Computed values

According to PBEsol, Ga3InP4 (space group Cm) has a shortest distance from P to its first shell of neighbours of 2.329 Å and a longest distance from P to its first shell of neighbours of 2.530 Å.

According to PBE, Ni3PtSi8 (space group R-3m) has a density of 5.792 g/cm³, a mean distance to the nearest neighbour of 2.358 Å, a lattice constant a of 3.921 Å, a lattice constant c of 38.50 Å and a mean distance from the Pt site to its 8 nearest neighbours of 2.485 Å.

According to CHGNet 0.3.0 (machine-learned potential), Al3Ga2Sb5 (space group I-4m2) (at 6 GPa) has a volume of 27.1 Å³ per atom.

At the PBEsol level, Fe2CsSiAs (space group I4mm) (spins ferromagnetic) shows a density of states within about 0.4 eV of the Fermi level of 0.801 states/eV per atom, a spin polarisation near the Fermi level of -62.87 % and a largest spin moment on one atom of 1.349 μB.

According to PBE, Al2Na2SiSb (space group P4mm) has a volume of 23.8 Å³ per atom.

According to MACE-MPA-0 (machine-learned potential), RuIrO4 (space group P-421m) (-1.5% biaxial strain in the (110) plane) has an energy relative to the unstrained cell of 8.456 meV/atom and a mean in-plane stress, positive in tension of -8.319 GPa.

At the PBEsol level, an atomically thin sheet of indium(II) selenide (InSe) shows an electron affinity of 3.72 eV.

At the PBE level, H-phase Ti2CS (at 2 GPa) shows a volume of 12.4 Å³ per atom. Measurements on Ti2CS (P63/mmc) at ambient pressure find a volume of 12.49 Å³/atom (diffraction).

According to PBE0, Al2ScYN4 (space group Pmm2) (-0.75% biaxial strain in the (100) plane) has a computed band gap of 2.60 eV.

According to rev-vdW-DF2, GaB5N4As2 (space group P3m1) (at 4 GPa) (remark: doubtful) has a density of states within about 0.4 eV of the Fermi level of 0.107 states/eV per atom.

According to PBE, AuIrMn6 (space group P-6m2) (remark: doubtful) has a density of states within about 0.2 eV of the Fermi level of 0.559 states/eV per atom.

According to WC, Ni5PtMn2 (space group Pmmm) (-1% uniaxial strain along [100]) has a density of states within about 0.2 eV of the Fermi level of 1.098 states/eV per atom, a spin polarisation near the Fermi level of 15.14 % and a largest spin moment on one atom of 3.080 μB.

At the PET-OMat-S (machine-learned potential) level, CdLi3 (space group Fm-3m) shows a volume of 18.2 Å³ per atom.

According to PBE, β-cupric pyrophosphate has a density of states within about 0.4 eV of the Fermi level of 0.428 states/eV per atom and a largest spin moment on one atom of 0.000 μB.

According to PET-OMat-S (machine-learned potential), CoPtSi2 (space group Pmn2_1) has a lowest optical phonon at the zone centre (negative if imaginary) of 83.29 cm⁻¹.

According to LDA, CdSnO2 (space group P4mm) has a volume of 16.1 Å³ per atom.

According to HSEsol, BiSrSbO6 (space group P312) has a computed band gap of 3.17 eV.

At the PET-OMAD-S (machine-learned potential) level, elemental silicon-XII (+1% uniaxial strain along [0001], other dimensions held) shows a lowest optical phonon at the zone centre (negative if imaginary) of 98.40 cm⁻¹.

According to rev-vdW-DF2, ZrTiTe4 (space group P2/m) has a volume of 28.1 Å³ per atom.

According to SevenNet-0 (machine-learned potential), GaIn2As3 (space group Imm2) has an energy of formation of -0.26 eV per atom.

According to PBE, hexagonal LaH3O3 (space group P6_3/m) has a density of 4.335 g/cm³, a mean distance to the nearest neighbour of 1.202 Å, a lattice constant a of 6.610 Å, a lattice constant c of 3.845 Å and a mean distance from the La site to its 15 nearest neighbours of 2.727 Å. When LaH3O3 (P63/m) is measured, the density is 4.45 g/cm³ (hexagonal) and a = 6.528, c = 3.858 Å (hexagonal, X-ray diffraction).

At the PBE level, an atomically thin sheet of Ge2TeSe (-1% uniaxial strain along a shortest lattice vector) shows a transverse strain in the plane of 0.807 %.

According to r2SCAN, AgMg6Sb (space group Amm2) has a volume of 21.9 Å³ per atom.

At the GFN1-xTB (tight binding) level, zinc-blende GaAs (space group F-43m) shows a volume of 24.1 Å³ per atom. Measurements on it find a volume of 22.59 Å³/atom (diffraction).

According to rev-vdW-DF2, Bi2CoAlO6 (space group Pmm2) (remark: not the ground state) has a largest spin moment on one atom of 2.819 μB.

According to MACE-MPA-0 (machine-learned potential), In4NP2As (space group R3m) has a volume of 24.4 Å³ per atom.

At the PET-OMAD-S (machine-learned potential) level, Al4Sb3P (space group P-43m) shows a bulk modulus of 57 GPa.

At the PBEsol level, an atomically thin sheet of zirconium chloronitride (ZrNCl) (-1.5% uniaxial strain in its plane, at right angles to a shortest lattice vector) shows an electron affinity of 4.73 eV.

According to LDA, inverse perovskite AlSc3C has a volume of 17.4 Å³ per atom.

At the r2SCAN level, NbHfNO3 (space group P2_1) (-1% biaxial strain in the (001) plane) shows a volume of 11.0 Å³ per atom.

According to PET-MAD-S 1.6 (machine-learned potential), V4C3Si (space group P6_3/mmc) has an elastic constant C44 of 162.3 GPa, a Poisson's ratio (Hill average) of 0.220, a longitudinal speed of sound in a polycrystal of 8.691 km/s, a transverse speed of sound in a polycrystal of 5.210 km/s and an elastic Debye temperature of 793.8 K.

According to LDA, LaScO3 (space group R-3c) (at 2 GPa) has a mean electron mass of 1.04 electron masses.